First-principles data

When a neutral missing Cl atom (VCl) (2-fold site) in AgCl7Cs2 (space group C2/m, #12) (30-atom cell) is calculated with HSE06, the calculated largest gap near E_F is 1.646 eV, the calculated highest occupied to lowest unoccupied eigenvalue gap is 1.231 eV, the net spin magnetisation per cell is 1 μ_B and the maximum local spin moment is 0.282 μ_B.
We ran HSE06 on CaCl6CsMn (space group C2, #5) and found that its calculated largest gap near E_F is 2.148 eV, its calculated highest occupied to lowest unoccupied eigenvalue gap is 2.037 eV and its maximum local spin moment is 3.853 μ_B.
When monoclinic As2Zn is calculated with MS1, the calculated largest gap near E_F is 0.543 eV and the calculated highest occupied to lowest unoccupied eigenvalue gap is 0.543 eV. As measured, As2Zn (P21/c) has a band gap of 0.92 eV.
When Na at the Mg position (NaMg) (site 1 of 2) in Mg2O4Si (space group P-3m1, #164) (1 in 12) is calculated with HSE06, the calculated largest gap near E_F is 6.228 eV, the calculated highest occupied to lowest unoccupied eigenvalue gap is 0.057 eV, the net spin magnetisation per cell is 1 μ_B and the maximum local spin moment is 0.063 μ_B. Experimentally, undoped Mg2O4Si (forsterite, Pnma) has an optical gap of 7.5 eV (single crystal, onset of absorption, possibly excitonic, band gap may be higher, optical transmission).
We ran HISS on F6GaY (space group Fm-3m, #225) and found that its calculated largest gap near E_F is 10.25 eV and its calculated highest occupied to lowest unoccupied eigenvalue gap is 10.25 eV.
When Ga7InSe5Te3 (space group P3m1, #156) is calculated with N12-SX, the calculated largest gap near E_F is 0.995 eV and the calculated highest occupied to lowest unoccupied eigenvalue gap is 0.995 eV.
When a neutral missing In atom (VIn) (site 5 of 7) in GaIn7SSe7 (space group Pm, #6) (32-atom cell) is calculated with HSE06+D3(BJ), the calculated largest gap near E_F is 0.970 eV and the calculated highest occupied to lowest unoccupied eigenvalue gap is 0.000 eV.
We ran LDA on WMo3S4Se4 (space group P-6m2) and found that its calculated largest gap near E_F is 0.570 eV and its calculated highest occupied to lowest unoccupied eigenvalue gap is 0.570 eV.
We ran HSE06 on Ge6SeSn2Te7 (space group P1, #1) and found that its calculated largest gap near E_F is 0.628 eV and its calculated highest occupied to lowest unoccupied eigenvalue gap is 0.628 eV.
When Ag4BC23F20 (space group Imm2, #44) is calculated with rVV10, the calculated largest gap near E_F is 2.140 eV and the calculated highest occupied to lowest unoccupied eigenvalue gap is 0.239 eV.
We ran HSE06+D3(BJ) on Ga4SSe3 (space group Pmn2_1, #31) and found that its calculated largest gap near E_F is 1.944 eV and its calculated highest occupied to lowest unoccupied eigenvalue gap is 1.944 eV.
We ran LDA on Be substituting for Si in InSiTe3 (space group P-31m) (1 in 6) and found that its calculated largest gap near E_F is 0.301 eV and its calculated highest occupied to lowest unoccupied eigenvalue gap is 0.000 eV.
We ran HSE06 on a neutral missing Cr atom (VCr) in AuCr4GaS8 (space group F-43m, #216) (28-atom cell) (remark: not the ground state) and found that its calculated largest gap near E_F is 0.601 eV, its calculated highest occupied to lowest unoccupied eigenvalue gap is 0.601 eV, its net spin magnetisation per cell is 18 μ_B and its maximum local spin moment is 3.064 μ_B.
We ran LDA on Pt at the Li position (PtLi) (10-fold site) in Br2Li4O (space group I4/mmm, #139) (1 in 36) and found that its calculated largest gap near E_F is 3.126 eV and its calculated highest occupied to lowest unoccupied eigenvalue gap is 0.000 eV.
We ran HSE06 on Ga at the Ge position (GaGe) in Ag2GeS3 (space group Cmc2_1, #36) (1 in 6) (remark: doubtful: a missing or small moment may come from starting with too little spin, or none) and found that its calculated largest gap near E_F is 1.634 eV and its calculated highest occupied to lowest unoccupied eigenvalue gap is 0.000 eV. In the lab, undoped Ag2GeS3 (Cmc21) shows a band gap of 1.98 eV (optical absorption edge).
When a neutral Te vacancy (next to 1 Cd, 1 Hg and 2 Mg) in Mg2Cd2HgTe5 (space group C2) (30-atom cell) is calculated with LDA, the calculated largest gap near E_F is 1.272 eV and the calculated highest occupied to lowest unoccupied eigenvalue gap is 1.272 eV.